Simulation summary

formula & space group & case & method & enthalpy of formation [eV atom⁻¹] & experimental value \\
\hline
LaGa$_{2}$ & I4$_{1}$/amd, tetragonal & ISPIN = 1 & r²SCAN & -0.80 & LaGa2 (P6/mmm): formation enthalpy = -208 kJ/mol (give or take 0.025, by direct synthesis calorimetry) \\
W2Ga3Si & Cmce & no spin & r²SCAN & 0.03 & - \\
ZrTi$_{2}$Ni & Cmcm, orthorhombic & - & r²SCAN & -0.19 & - \\
Gd$_{2}$Mg$_{2}$O$_{5}$ & P-1, triclinic & - & r²SCAN & -3.28 & - \\
CuInSn2SiN4 & Pc & - & r²SCAN+rVV10 & -0.23 & - \\
Na$_{2}$CuNiF$_{6}$ & P2$_{1}$/c, monoclinic & - & r²SCAN & -2.46 & - \\
Th$_{3}$SeS$_{2}$ & P-3m1, trigonal & - & LDA & -1.89 & - \\
Al$_{3}$C$_{2}$ & P3m1, trigonal & ISPIN = 1 & r²SCAN & -0.18 & - \\
YBi2SbO7 & Amm2 & no spin & r²SCAN & -2.00 & - \\
BiGaTiS$_{5}$ & P-1, triclinic & - & r²SCAN+rVV10 & -0.84 & - \\
In$_{2}$Hf$_{2}$(Se$_{2}$)(P$_{2}$Se$_{6}$)Se$_{4}$ & P-1, triclinic & - & r²SCAN+rVV10 & -0.72 & - \\
Sn3SbAs & R-3m & - & r²SCAN+rVV10 & -0.01 & - \\